Calculated properties

[PET-OMAD-S (machine-learned potential)] LaTa2Ge2 (space group I4/mmm, no. 139), under biaxial strain of +1.5% in the (100) plane: cell volume per atom = 20.5 Å³/atom
[HSE06 hybrid DFT] BAl3N3Sb (space group P3m1, no. 156) (remark: doubtful: it includes the strain energy of another functional's geometry): formation energy = -0.65 eV per atom
[DFT (PBEsol)] VAu2 (space group Immm) (remark: not the ground state): ν (Hill average) = 0.370, polycrystalline longitudinal sound velocity = 3.909 km s⁻¹, v_t (polycrystal) = 1.777 km s⁻¹, Debye temperature derived from elastic moduli = 237.2 K
[GAM] In2BiTe (space group P4/mmm, no. 123): computed energy band gap = 0.00 eV
[rVV10] SiF4 (space group C2/c, no. 15), under biaxial strain of +1% in the (001) plane: E_strained − E_unstrained = 0.182 meV per atom, mean in-plane stress (negative in compression) = 0.213 GPa
[r2SCAN meta-GGA] AgCu4PdSn2 (space group Pmm2): cell volume per atom = 15.2 Å³/atom
[GFN1-xTB (tight binding)] Si7C6Ge (space group R3m), at 1 GPa: cell volume per atom = 13.0 Å³/atom
[DFT (PBEsol)] Ti2PdNiSi4 (space group Pm, no. 6), -1.2% uniaxial deformation along [010]: cell volume per atom = 13.4 Å³/atom
[HSE06 hybrid DFT] PtNi3Cu3Al (space group R3m, no. 160): cell volume per atom = 12.0 Å³/atom
[SCAN] PdCu (space group R-3m): cell volume per atom = 13.2 Å³/atom; vs lab value: PdCu (Pm-3m): volume = 13.34 Å³/atom (diffraction)
[HSE06 hybrid DFT] Mg2SiO4 (space group P-3m1, no. 164), under biaxial strain of -2.4% in the (0001) plane: electron effective mass m* = 0.42 m0
[TASK] SrCaS4 (space group P4/nbm): energy at which optical absorption first reaches 10 per micrometre = 4.548 eV, optical reflectance for 589 nm light = 14.89 %, optical constant n at 589 nm = 2.257, k (589 nm) = 0.000, optical constant n at 193 nm = 2.172, k (193 nm) = 1.631
[DFT (PBEsol)] Au5Ni4 (space group C2/m, no. 12), opposite spins on successive (010) layers (remark: doubtful): near-Fermi-level density of states (DOS, window half-width ≈ 0.4 eV) = 1.613 states/eV per atom
[TPSS] AuP3O8 (space group C2/m): electron effective mass m* = 0.60 m0
[r2SCAN meta-GGA] Ag2HgSiSTe3 (space group Cm): reciprocal of the direction-averaged inverse hole effective mass = 0.229 m0
[r2SCAN meta-GGA] KIBr2 (space group P63/mmc): reciprocal of the direction-averaged inverse hole effective mass = 1.994 m0, C11 = 8.64 GPa, C12 = 6.15 GPa, C13 = 9.53 GPa, C33 = 24.58 GPa